Computed values

tetragonal SrPtGe₃ (space group I4mm, tetragonal), +1.2% axial strain in the [001] direction by r2SCAN+SOC -> mean density of states in a window of roughly ±0.2 eV centred on EF 0.301 states/eV per atom, elastic strain energy 0.840 meV atom⁻¹, uniaxial normal stress (compression negative) 1.099 GPa
tetragonal NbNiCu (space group I4mm, tetragonal) by GGA-PBEsol -> lowest zone-center optical phonon frequency (negative if imaginary) 163.1 cm^-1
rhombohedral BaSrNF (space group R3m, rhombohedral) by GGA-PBEsol -> incompressibility 50 GPa
spinel MgV2O4 (space group Fd-3m), +0.8% uniaxial strain along [001] by r²SCAN (remark: not the ground state) -> mean density of states in a window of roughly ±0.4 eV centred on EF 0.510 states/eV per atom, spin polarization ratio near the Fermi energy 99.58 %, highest spin moment of any atom 1.647 μB, elastic strain energy 0.115 meV atom⁻¹, uniaxial normal stress (compression negative) 0.436 GPa; vs experimental value: MgV2O4 (Fd-3m): ordered moment = 0.47 μB (for V, the component along c, at a low temperature, by neutron diffraction, on a single crystal)
orthorhombic V₂MoO₈ (space group Cmm2, orthorhombic), uniaxial strain ∥ [001]: +2%, transverse dimensions constant by CHGNet 0.3.0 (machine-learned potential) -> elastic strain energy 0.897 meV atom⁻¹, uniaxial normal stress (compression negative) 0.917 GPa
tetragonal Mn₂GeSe₄ (space group I4̄2m, tetragonal) by DFT-LDA -> enthalpy of formation -0.3 eV per atom
orthorhombic W₂IrCu (space group Cmmm, orthorhombic) by HISS (remark: doubtful) -> mean magnitude of the group velocity on the Fermi surface 6.406 10⁵ m/s
orthorhombic HfPbGe₂O₈ (space group Cmmm, orthorhombic) by PET-OMAD-S (machine-learned potential) -> incompressibility 199 GPa